51R-silicon carbide, ε_biax = +2% in the (0001) plane / SevenNet-0 (machine-learned potential) / average volume per atom: 11 A^3/atom; vs measured: unstrained SiC (51-layer polytype, R3m): volume = 10.34 Å³/atom (diffraction)
AlLu2O6Y (I4/m) / TPSS / electron effective mass m*: 0.33 m₀
Au4In4NiTm2 (P4/mmm) / PBE / heat of formation: -0.3 eV atom⁻¹
MnP-type nickel monosilicide, at 6 GPa / r2SCAN / electronic density of states near the Fermi level (within about 0.2 eV): 0.244 states/eV per atom / melting temperature: 1386 K; vs measured: NiSi (MnP type, Pnma) at ambient pressure: melting point = 992 °C
L12-ordered Au3Fe / PBE (remark: not the ground state) / softest optical mode frequency at q = 0 (negative if unstable): 68.00 cm-1
GaTe4V (P2/m), under uniaxial strain of -1.5% in the [001] direction, other dimensions fixed / PW91 / net spin moment: 0.0 μB/atom
AgLiO (P4/mmm) / PBEsol / electronic density of states near the Fermi level (within about 0.4 eV): 0.127 states/eV per atom
manganese metagermanate (R3c), at 7.5 GPa / r2SCAN (remark: not the ground state) / volume strain εV: -3.404 %